With GGA-PBEsol, we obtain for AlP in #205 an atomic volume of 18.6 Å^3/atom. Calculations on NiCu₄ in #12 (biaxially strained by -0.5% in the (100) plane) with r²SCAN yield a computed Eg of 0.00 eV. As measured, unstrained Cu0.8Ni0.2 (alloy) has a band gap of 0 eV (metallic, no gap). Calculations on Mg₄ZnCdO₆ in #6 (biaxially strained by +0.5% in the (001) plane) with MACE-MPA-0 (machine-learned potential) yield an atomic volume of 10.5 Å^3/atom. Calculations on ZrP₂ in #62 ([010] axis strained uniaxially by -1.5%) with DFT-LDA (remark: doubtful: the average over energy may be far from the value at the Fermi level itself, and can even change the other way) yield an average DOS within approximately ±0.4 eV of the Fermi level of 0.178 states/eV per atom. With GGA-PBE, we obtain for AgBi₂ in #166 a theoretical density of 10.59 g/cc, a mean nearest-neighbor separation of 3.105 Å, an a of 3.464 Å, a unit-cell parameter c of 23.82 Å and a mean bond length between the Bi site and its 12 nearest neighbours of 3.449 Å. Calculations on Cs₂AgYF₆ in #225 with GW (G0W0 from PBE) yield a computed Eg (direct) of 6.649 eV. Calculations on FeNiB₂ in #38 (biaxially strained by +1% in the (001) plane) with GGA-PBEsol yield a total magnetic moment per atom of 0.24 μB/atom. Calculations on AgCuSe in #129 ([110] axis strained uniaxially by +1%) with GGA-PBEsol yield an energy relative to the unstrained structure of 0.123 meV per atom and a uniaxial stress (+ tensile, − compressive) of 0.242 GPa. Calculations on Zn₇S₅Se₂ in #119 (applied [001]–[100] shear of +3.38%) with GGA-PBEsol yield a harmonic mean of the directional hole effective masses of 0.358 m_e, an energy relative to the unstrained structure of 3.241 meV per atom and a shear stress τ of 1.525 GPa. Calculations on Ca5Ga2As6 in Pbam (+1.2% biaxial strain in the (100) plane) with r²SCAN yield an atomic volume of 24.4 Å^3/atom. As measured, unstrained Ca5Ga2As6 (Pbam) has a volume of 23.90 Å³/atom (diffraction). With MACE-MPA-0 (machine-learned potential), we obtain for PtPd2NiSi4 in Pm a bulk modulus of 155 GPa. With rev-vdW-DF2, we obtain for Ba₂BiTaO₆ in #25 (lattice fixed to that of Pb₂BiTaO₆) a computed Eg (direct) of 2.241 eV. Experimentally, Ba2BiTaO6 (R-3) has a band gap of 3.2 eV (film, 40 nm, optical absorption). Calculations on famatinite-type Cu₃AsSe₄ ([001] axis strained uniaxially by +0.75%) with PET-OMat-S (machine-learned potential) yield an atomic volume of 22.1 Å^3/atom. Calculations on KLiNb2O6 in R32 (at 8 GPa) with GGA-PBEsol yield a computed Eg of 2.05 eV. Calculations on AgRhPtBi in #216 with MACE-MPA-0 (machine-learned potential) (remark: without LO-TO splitting) yield a highest optical phonon frequency at Γ of 131 cm⁻¹. Calculations on simple cubic Ge with GGA-PBE yield a bulk modulus of 69 GPa. When Ge (4-coordinated, Fd-3m) is measured, the bulk modulus is 75 GPa. Calculations on Cu in Fm-3m with GGA-PBEsol (remark: doubtful) yield a bulk modulus of 180 GPa. Experiment gives it a bulk modulus of 140 GPa (293 K, soft). With PBE+D3(BJ), we obtain for Cd₂ZnSe₃ in #119 an atomic volume of 26.8 Å^3/atom. Calculations on HfTi3N4 in P4/mmm with SevenNet-l3i5 (machine-learned potential) yield a formation enthalpy of -1.75 eV per atom. With PET-MAD-S 1.6 (machine-learned potential), we obtain for Sc₂InYN₄ in #10 an atomic volume of 12.5 Å^3/atom. Calculations on HfNbTi2Si4 in Pmm2 with GGA-PBE yield an a of 3.663 Å, a unit-cell parameter b of 7.593 Å, a unit-cell parameter c of 4.529 Å, a theoretical density of 6.319 g/cc, a mean nearest-neighbor separation of 2.627 Å and a minimum first-shell coordination distance d_min of Ti of 2.617 Å. With PET-OMat-S (machine-learned potential), we obtain for TaMoN₂ in #174 (+3% strain along the [112̄0] axis, no transverse cell relaxation) an energy relative to the unstrained structure of 14.05 meV per atom and a uniaxial stress (+ tensile, − compressive) of 12.85 GPa. With DFT-LDA, we obtain for NiClBr in #160 an atomic volume of 19.9 Å^3/atom. With HSE, we obtain for VFeP₂S₆ in #5 (under an applied pressure of 4 GPa) a computed Eg of 2.11 eV.